Compound; Space group; Case; Functional; Remark; Result; expt.
TiIrNi2Si4; Pm; -; PW91; -; V/N 13 Å³ per atom; -
PbZn4Se5; I4/mmm; pressurized to 4.5 GPa; DFT-PBE; -; calculated electronic band gap 0.0 eV; -
ordered In0.75Ga0.25N; Pc; -; HSE03; -; calculated electronic band gap 0.9 eV; -
Ga4PAs2Sb; R3m; -; DFT-PBEsol; -; V/N 23 Å³ per atom; -
VMoC2; P4/mmm; on the lattice of TaMoC2; DFT-PBE; -; "electronic density of states near the Fermi level (within about 0.2 eV) 0.683 states/eV per atom; Fermi velocity averaged over the Fermi surface 4.573 10⁵ m/s"; -
WTiSi2; Pmc21; -; DFT-PBEsol; -; electronic density of states near the Fermi level (within about 0.2 eV) 0.702 states/eV per atom; -
NaLaZr2O6; Imm2; -; DFT-r2SCAN; -; V/N 14 Å³ per atom; -
AlB2-type MgB2; -; under uniaxial strain of +4.5% in the [1-100] direction; PBEsol+D3(BJ); -; lowest ω_opt(Γ) (< 0 if imaginary) 333.1 cm^-1; -
AlB2-type ZrB2; P6/mmm; +3.6% uniaxial strain along [11-20]; DFT-PBEsol; -; lowest ω_opt(Γ) (< 0 if imaginary) 438.6 cm^-1; -
Sr2HfSiO6; P4/mmm; pressurized to 5 GPa; revPBE; doubtful; directionally averaged hole effective mass (harmonic mean) 1.287 mₑ; -
Hf2ZrGe2O10; R3m; -; DFT-PBEsol; -; calculated minimum direct energy gap 2.039 eV; -
Pb2OF2; Cmmm; -; DFT-r2SCAN; -; V/N 18 Å³ per atom; Pb2OF2 (P42/nmc): volume 19.02 Å³/atom (diffraction)
RbInTi2O6; I-42m; at 4 GPa; GLLB-SC; -; directionally averaged hole effective mass (harmonic mean) 1.563 mₑ; -
ordered In0.75Al0.25N; Pm; +1.5% biaxial strain in (100), no Poisson relaxation; r2SCAN+D4; -; calculated electronic band gap 0.7 eV; -
HfNb3Si4; Pmmn; -; DFT-PBEsol; -; "calculated density 7.442 g/cm3; mean nearest-neighbour distance 2.595 Å; cell parameter a 3.590 Å; b-axis lattice constant 7.507 Å; lattice parameter c 9.433 Å; average Nb-site bond length (first coordination sphere) 2.821 Å"; -
Ni8CAs; P4/mmm; -; MACE-MPA-0 (machine-learned potential); -; formation energy from the elements 0.6 eV atom⁻¹; -
ordered W0.5Mo0.5N; C2/m; -; MACE-MPA-0 (machine-learned potential); -; "VRH shear modulus G 221.9 GPa; Hill Young's modulus EH 571.0 GPa"; -
ordered HgS0.5Se0.5; Cm; -; PET-OMAD-S (machine-learned potential); -; formation energy from the elements -0.2 eV atom⁻¹; -
Mo3S4Te2; -; isolated sheet, +0.8% uniaxial strain along the shortest lattice vector; DFT-PBEsol; -; "energy relative to the unstrained structure 0.605 meV atom⁻¹; in-plane uniaxial stress (+ tensile, − compressive) 0.912 N/m"; -
HfVSe2Te2; -; isolated sheet; DFT-PBEsol; doubtful; workfunction 5.1 eV; -
ordered Zr0.5Ti0.5Ge; R-3m; under uniaxial strain of +0.8% in the [0001] direction; rev-vdW-DF2; doubtful; Fermi velocity averaged over the Fermi surface 3.710 10⁵ m/s; -
Cd3ZnTe4; Cm; +1.5% biaxial strain in the (001) plane; DFT-r2SCAN; -; "cell parameter a 17.15 Å; b-axis lattice constant 4.616 Å; lattice parameter c 7.823 Å; calculated density 5.575 g/cm3; mean nearest-neighbour distance 2.758 Å; shortest Cd–X distance (X in the first shell) 2.808 Å"; -
ordered RuGe0.25Si0.75; R3; under uniaxial strain of -0.75% in the [0001] direction; DFT-PBE; -; V/N 14 Å³ per atom; -
Ru3Ir2Co; P-3m1; +1.5% uniaxial strain along [0001]; DFT-r2SCAN; -; "electronic density of states near the Fermi level (within about 0.2 eV) 0.979 states/eV per atom; spin polarization near the Fermi level -5.42 %; largest local magnetic moment (spin contribution) 1.929 μ_B"; -